Task: estimate the DFT-r2SCAN result for CaAs2O6 (P63/mcm).
Answer: dE_g/dT near 300 K (fixed lattice, r2SCAN phonons) -0.769 meV/K

Task: estimate the r2SCAN+rVV10 result for CdAs4 (P41212).
Answer: bulk modulus B0 54 GPa

Task: estimate the DFT-r2SCAN result for Li6Os8Ir7 (R-3m) (spin-unpolarized).
Answer: D_calc 16.72 g/cc, atomization energy per atom 6.04 eV per atom and electronic DOS g(EF) 0.675 per eV per atom

Task: estimate the r2SCAN+U result for calcium metaniobate (C2/m).
Answer: ε(0) 15.0
In experiments on CaNb2O6 (Pbcn), the static permittivity is 22.8 (298 K, component 11, at 5-500 kHz).

Q: What does DFT-r2SCAN give for HfTiSi (P-62m)?
A: The formation energy per atom is -0.80 eV per atom.

Task: estimate the Boltzmann equation in r2SCAN result for K2Ca6Si4O15 (P2/c).
Answer: Wigner coherence term as a fraction of the total lattice thermal conductivity at room temperature (r2SCAN, Boltzmann transport) 27.00 % and r2SCAN BTE mode-averaged phonon linewidth normalized by frequency at room temperature 2.30 %

Task: estimate the DFT-r2SCAN result for CuAl3Sb2Te2 (P-4m2).
Answer: D_calc 4.70 g/cc, energy relative to competing phases 18 meV atom⁻¹ and atomization energy per atom 3.38 eV per atom

Task: estimate the r2SCAN with the gap of HSE06, with independent particles result for Sc4NbV3Ir8Sb8 (P-4).
Answer: extinction coefficient κ of the film at a wavelength of 365 nm 2.38 and thin-film refractive index (n) at λ = 365 nm 3.95

Task: estimate the Boltzmann equation in r2SCAN result for PKU-5 (Al4B6O15) (temperature: 300).
Answer: BTE-calculated mean phonon thermal conductivity κph at room temperature using the r²SCAN functional 14.64 W/(m·K), smallest eigenvalue of the κL tensor at room temperature (r2SCAN-BTE) 10.67 W/(m·K), lattice thermal conductivity anisotropy ratio κ_max/κ_min at room temperature (BTE, r2SCAN) 2.12, r2SCAN BTE mode-averaged phonon linewidth normalized by frequency at room temperature 0.80 % and Wigner coherence term as a fraction of the total lattice thermal conductivity at room temperature (r2SCAN, Boltzmann transport) 2.96 %

Q: What does HSEsol give for SrHg3Ti4O12 (R3)?
A: The magnetization M is 0.00 Bohr magnetons per atom.

Q: What does PBEsol with the coupling to phonons give for Mn3BeSi4 (P4/mmm)?
A: The electronic heat capacity coefficient γel is 11.71 mJ/(mol K²).

Q: What does r2SCAN, from the optical spectrum give for Mg5In (Cmcm)?
A: The free-carrier plasma energy is 6.57 eV.

Task: estimate the r2SCAN+rVV10 result for CdZn3Se4 (P63mc).
Answer: formation energy per atom -0.79 eV per atom

Task: estimate the DFT-HSE06 result for HfTiSnO6 (P21/c).
Answer: calculated lowest direct bandgap 4.55 eV

Task: estimate the r2SCAN+rVV10 result for Ag4Sn (R-3m).
Answer: bulk modulus B0 91 GPa

Task: estimate the DFT-r2SCAN result for indium(II) telluride (Pnnm).
Answer: calculated VBM–CBM gap 0.74 eV
Experiment gives InTe (I4/mcm) a band gap of 0.22 eV (polycrystal, optical absorption).

Task: estimate the DFT-r2SCAN result for BiSc5Se4 (Immm).
Answer: magnetization M 0.00 Bohr magnetons per atom

Task: estimate the DFT-r2SCAN result for Li4Zr5N7 (P-3m1).
Answer: formation energy per atom -1.54 eV per atom

Task: estimate the DFT-r2SCAN result for CaAlO(BO3) (P63).
Answer: formation energy per atom -3.04 eV per atom

Q: What does r2SCAN+U give for YTiO3 (Cc)?
A: The shear modulus G is 73 GPa and the modulus of elasticity is 188 GPa.

Task: estimate the DFT-r2SCAN result for La6RhO12 (R-3).
Answer: shear modulus G 51 GPa and modulus of elasticity 135 GPa

Q: What does HSE06, on the structure from r2SCAN+rVV10 give for germanium disulphide (P42/nmc)?
A: The high-frequency dielectric constant (HSE06) is 5.40.

Task: estimate the r2SCAN+rVV10 result for the (110) surface of MgIn2GeN4 (I-4).
Answer: specific surface energy 2.68 J/m2

Task: estimate the r2SCAN, without spin-orbit coupling, over all directions result for NaCd2InS4 (I-42m).
Answer: electron effective mass 0.22 m_0